First-principles data

Al3Ga5Te3Se5 (space group P3m1, no. 156); MACE-MPA-0+D3(BJ) (machine-learned potential); lowest optical phonon frequency at Γ (imaginary shown as negative): 15.06 cm-1
ZrTaSi (zirconium tantalum silicide) (space group I4/mmm, no. 139); PET-OMAD-S (machine-learned potential); lowest optical phonon frequency at Γ (imaginary shown as negative): 135.6 cm-1
Ti-Cu-Zn compound TiCu2Zn (space group P4/mmm, no. 123); MACE-MPA-0 (machine-learned potential) (remark: doubtful: it relaxed to a cell whose proportions differ from the given one's by over 8%); lowest optical phonon frequency at Γ (imaginary shown as negative): 111.5 cm-1
Ta-Ir compound TaIr (space group Pnma, no. 62); PET-OMat-S (machine-learned potential); lowest optical phonon frequency at Γ (imaginary shown as negative): 86.20 cm-1
Zr-Co compound ZrCo5 (space group P6/mmm, no. 191); EAM (force field); lowest optical phonon frequency at Γ (imaginary shown as negative): -119.5 cm-1
W-Cr-Fe compound WCrFe (space group Imma, no. 74); PET-OMat-S (machine-learned potential); lowest optical phonon frequency at Γ (imaginary shown as negative): 117.0 cm-1
TaNi2Al5 (space group I4/mmm); HSE; lowest optical phonon frequency at Γ (imaginary shown as negative): 128.8 cm-1
CdHgSSe (space group P3m1, no. 156); PET-OMat-S (machine-learned potential); lowest optical phonon frequency at Γ (imaginary shown as negative): 23.18 cm-1
C3H5N5 (space group P2_1/c, no. 14), at 1 GPa; r²SCAN+D3(BJ); lowest optical phonon frequency at Γ (imaginary shown as negative): 36.79 cm-1
V-W-Fe compound V5WFe4 (space group P4/mmm, no. 123); r²SCAN (remark: doubtful); lowest optical phonon frequency at Γ (imaginary shown as negative): 68.85 cm-1
Co-Pd-Ni compound Co2Pd3Ni3 (space group Pmmm, no. 47); GGA-PBEsol; lowest optical phonon frequency at Γ (imaginary shown as negative): 126.3 cm-1
Au-Cu-In compound AuCuIn (space group P-6m2, no. 187); PET-OMat-S (machine-learned potential); lowest optical phonon frequency at Γ (imaginary shown as negative): -38.64 cm-1
Mo2S2SeTe (space group P3m1, no. 156), -3% (0001) biaxial strain; rev-vdW-DF2; lowest optical phonon frequency at Γ (imaginary shown as negative): 30.88 cm-1
Fe3SnSe2 (iron tin selenide) (space group P6_3/mmc, no. 194); r²SCAN+rVV10; lowest optical phonon frequency at Γ (imaginary shown as negative): -69.29 cm-1
Sc4PdAu2Ga (space group R-3m); GGA-PBEsol; lowest optical phonon frequency at Γ (imaginary shown as negative): 36.75 cm-1
Ba-Ca-Ir-Rh compound BaCaIr3Rh (space group R-3m, no. 166); PET-MAD-S 1.6 (machine-learned potential); lowest optical phonon frequency at Γ (imaginary shown as negative): 21.93 cm-1
sodium metaantimonite (space group C2/c, no. 15); GGA-PBEsol; lowest optical phonon frequency at Γ (imaginary shown as negative): 68.49 cm-1
MgRuGa (space group Amm2); GGA-PBEsol; lowest optical phonon frequency at Γ (imaginary shown as negative): 82.55 cm-1
Ca2Zn2GeSn (space group P-6m2, no. 187); HSE; lowest optical phonon frequency at Γ (imaginary shown as negative): 13.35 cm-1
NbAgCu4 (space group F-43m); HISS; lowest optical phonon frequency at Γ (imaginary shown as negative): 96.68 cm-1
V4Zr4SiGe3 (space group Pm, no. 6); PET-OMAD-S (machine-learned potential); lowest optical phonon frequency at Γ (imaginary shown as negative): 118.6 cm-1
V-Pd-Pt compound V2Pd3Pt3 (space group Fmmm, no. 69); GGA-PBEsol; lowest optical phonon frequency at Γ (imaginary shown as negative): 52.28 cm-1
CuNb2Sb3 (copper niobium antimonide) (space group P-4m2, no. 115); MACE-MPA-0 (machine-learned potential); lowest optical phonon frequency at Γ (imaginary shown as negative): 18.16 cm-1
Pb5SnS3Te3 (space group P3m1); SevenNet-l3i5 (machine-learned potential); lowest optical phonon frequency at Γ (imaginary shown as negative): -39.96 cm-1
beta-Li3PO4 (space group Pmn21); GGA-PBEsol; lowest optical phonon frequency at Γ (imaginary shown as negative): 156.4 cm-1; relative permittivity ε_r (electronic contribution, averaged over directions): 2.574; static refractive index n(0) averaged over directions: 1.604; vs experiment: refractive index = 1.553 (at 589 nm, least principal value, optical mineralogy)
HgCd4S5 (space group I-4); Stillinger-Weber (force field); lowest optical phonon frequency at Γ (imaginary shown as negative): 100.7 cm-1
sodium metaantimonate (space group Cmcm, no. 63); MACE-MPA-0+D3(BJ) (machine-learned potential); lowest optical phonon frequency at Γ (imaginary shown as negative): -94.58 cm-1
AuBSe2 (space group I-42d, no. 122); r²SCAN; lowest optical phonon frequency at Γ (imaginary shown as negative): -28.35 cm-1
Li-Rh-Ga compound Li2RhGa (space group F-43m, no. 216); r²SCAN; lowest optical phonon frequency at Γ (imaginary shown as negative): 174.6 cm-1
La2Co2ZnCd (space group P-3m1); MACE-MPA-0 (machine-learned potential); lowest optical phonon frequency at Γ (imaginary shown as negative): 26.17 cm-1
CaSr2NAs (space group P4/mmm, no. 123); PET-OMat-S (machine-learned potential); lowest optical phonon frequency at Γ (imaginary shown as negative): 28.33 cm-1
Fe-Cr-Mn compound Fe2CrMn (space group Fm-3m, no. 225); GGA-PBEsol; lowest optical phonon frequency at Γ (imaginary shown as negative): 226.4 cm-1